First-principles data

crystal; space group; method; remark; atomic volume [Å³/atom]; lab value
andalusite-type Al2GeO5; -; DFT-PBEsol; -; 11.4; -
SrCaScCuO6; F-43m; DFT-PBEsol; -; 11.7; -
TiMoCo6; Pmm2; PET-OMat-S (machine-learned potential); -; 11.6; -
FeCo4Pd3Pt2; Pmmm; PET-OMat-S (machine-learned potential); -; 13.5; -
CaPb2SnTeS3; Pm; DFT-PBEsol; -; 26.7; -
In3Al3N5As; Cm; DFT-r2SCAN; -; 14.6; -
Cs2KMoCl6; Fm-3m; DFT-PBEsol; -; 30.6; -
RhAl; P213; DFT-r2SCAN; -; 13.7; -
AsSe2; C2; rVV10; -; 26.9; -
Ti3Mo5; Im-3m; PET-OMAD-S (machine-learned potential); -; 15.2; -
Au3Sn2Ge2; C2/m; PET-OMat-S (machine-learned potential); -; 22.4; -
ScZrRuGa; P4mm; DFT-PBEsol; -; 17.3; -
TaNbW4Mo10; P4/mmm; TM; -; 15.9; -
TiTaO4; P2/c; DFT-PBEsol; -; 11.0; -
MgY2Pd3; P4/mmm; WC; -; 19.2; -
CoPtCu4Al; Pm; EAM (force field); -; 12.7; -
Cs4BeAs2; R-3m; DFT (LDA); -; 38.8; -
Nb2Pt2S4TeSe3; P1; r²SCAN+D3(BJ); -; 21.1; -
ZrTiPt2Pd4; P4/mmm; r²SCAN+SOC; -; 15.5; -
U2MoWN8; I4/mmm; DFT-PBEsol; -; 10.7; -
IrCo3Si2; Pmc21; MACE-MPA-0 (machine-learned potential); -; 11.6; -
Mn4PdPtNi6; C2/m; DFT-PBEsol; doubtful: it relaxed to a cell whose proportions differ from the given one's by over 8%; 11.9; -
RbBiF6; R-3; r²SCAN+SOC; -; 16.7; volume 16.93 Å³/atom (diffraction)
RbK2Nb3O9; P3m1; DFT-HSE06; -; 13.2; -
AgZnPS2O2; C2; SevenNet-l3i5 (machine-learned potential); -; 18.5; -
Rb2AgCl7; C2/m; r²SCAN+rVV10; -; 28.9; -
BaAgCuSeS; C2/m; r²SCAN+SOC; -; 23.3; -
CdZn4S2Se3; Imm2; DFT-r2SCAN; -; 22.5; -
In3SeF7; P3m1; rev-vdW-DF2; -; 20.8; -
Nb2V4MoMn; Cmmm; DFT-r2SCAN; -; 14.4; -
Ca2RhF8; C2/m; SevenNet-l3i5 (machine-learned potential); -; 14.2; -
GaAl4P2As3; R3m; DFT-PBEsol; -; 21.9; -